DFT results

When InS (Pnnm) is measured, the volume is 23.29 Å³/atom (diffraction). DFT (LDA) gives InS (space group #194) a V/N of 24.9 A^3/atom.

r2SCAN+D3(BJ) gives SnSi2 (space group #141) a V/N of 19.5 A^3/atom.

DFT-PBE predicts that Al2ScLaO6 (space group #44) (+1.5% axial strain in the [001] direction) has a V/N of 10.6 A^3/atom.

DFT-PBEsol gives AlGaTe3 (space group #12) a V/N of 28.2 A^3/atom.

DFT-PBE predicts that ordered Zr0.5Ti0.5CrFe (space group #38) (-2% isotropic strain within the (010) plane) has a V/N of 13.5 A^3/atom.

DFT-PBEsol gives Tl2ClBr (space group R-3m) a V/N of 33.4 A^3/atom.

PW91 gives ordered In0.5Ga0.5P0.5Sb0.5 (space group #25) a V/N of 28.6 A^3/atom.

DFT-r2SCAN gives CsRbPtCl3Br3 (space group R3m) a V/N of 31.6 A^3/atom.

DFT-PBEsol predicts that NbVO4 (space group #7) (+0.8% isotropic strain within the (001) plane) has a V/N of 10.9 A^3/atom.

DFT-PBEsol predicts that Re2Ta (space group #139) has a V/N of 15.5 A^3/atom.

DFT-PBEsol gives FeB-type TiSi a V/N of 14.5 A^3/atom.

DFT (LDA) predicts that WTiS2Se2 (space group P-6m2) has a V/N of 18.7 A^3/atom.